According to HSE06, the sodium lithium fluoride NaLi2F3 [Immm] has a calculated band gap of 9.1 eV. According to PBEsol+SOC, the La-Au-Cd compound LaAu2Cd2 [I4/mmm] has a calculated band gap of 0.0 eV. At the r2SCAN level, TiNbZn [Imm2] (on the lattice of TiNbAl) shows a calculated band gap of 0.0 eV. At the DD-RSH-CAM level, SrCl2 [Pnma] shows a calculated band gap of 8.9 eV. Measurements on SrCl2 (Fm-3m) find a band gap of 7.5 eV (Cl K and L2). According to N12, the Y-Pd-Cu-Al compound Y2PdCuAl4 [Amm2] has a calculated band gap of 0.0 eV. At the r2SCAN level, MgBi2O6 [P42/mnm] (+3% uniaxial strain along [001], other dimensions held) shows a calculated band gap of 0.0 eV. Experiment gives unstrained MgBi2O6 (P42/mnm) an optical gap of 1.61 eV (diffuse reflectance). According to PBEsol, zinc-blende cadmium(II) selenide [F-43m] (-1.5% uniaxial deformation along [111]) has a calculated band gap of 0.4 eV. Experiment gives unstrained CdSe (zincblende, F-43m) a band gap of 1.7 eV (300 K). According to r2SCAN, chalcopyrite zinc germanium diarsenide (under 2 GPa) has a calculated band gap of 0.8 eV. In experiments on ZnGeAs2 (I-42d) at ambient pressure, the band gap is 1.15 eV. At the PBEsol+DMFT level, VGeSb [I4mm] shows a calculated band gap of 0.0 eV. According to vdW-DF3-opt1, ScNi4Al [Cmmm] has a calculated band gap of 0.0 eV. According to HSE06, Zn4SSe3 [I-42m] (+2% uniaxial strain along [001], other dimensions held) has a calculated band gap of 2.5 eV. At the r2SCAN level, Ag2ZrTeO6 [R3] shows a calculated band gap of 1.3 eV. At the r2SCAN level, the Hf-Zr-Sn compound Hf3ZrSn2 [P-4m2] (-0.5% biaxial strain parallel to (001)) shows a calculated band gap of 0.0 eV. According to AM05, TiNiAs [P63/mmc] (on the lattice of HfNiAs) has a calculated band gap of 0.0 eV. According to TASK, the cesium potassium gold antimonide Cs3K2AuSb2 [R-3m] has a calculated band gap of 2.5 eV. At the rSCAN level, Cd2Mg2SeTe3 [P3m1] shows a calculated band gap of 1.7 eV.